Crystal; Symmetry; experiment; Method; Cell volume per atom [Å³/atom]
Zr2HfN2; P2/m; -; r2SCAN meta-GGA; 14
Sn3Na; Pm-3m; -; revTPSS; 26
rock-salt LiBr; Fm-3m; volume = 20.81 Å³/atom (diffraction); DFT-LDA; 19
L11 CuPt; R-3m; -; DFT (PBE); 14
PtSnSe4; P2/m; -; PBE+D3(BJ); 22
hexagonal CrSi2; -; volume = 12.02 Å³/atom (diffraction); r2SCAN meta-GGA; 12
AlAg12SiSb2; Fmm2; -; DFT (PBEsol); 17
LaCoSi; P4/nmm; -; DFT (PBEsol); 19
AgLiF2; Pmn21; -; DFT (PBE); 14
TiSiO4; Cmmm; -; MACE-MPA-0 (machine-learned potential); 9
Tl3AlGa2Se5Te; Cm; -; PBE+D3(BJ); 28
PtAl2Th; Cmcm; -; r2SCAN meta-GGA; 20
AgKSb2S4; C2; -; DFT (PBEsol); 26
TaNbN2; Imm2; -; PET-OMat-S (machine-learned potential); 11
TiGeSi; F222; -; DFT (PBEsol); 15
HfZr2TiS8; C222; -; DFT (PBEsol); 22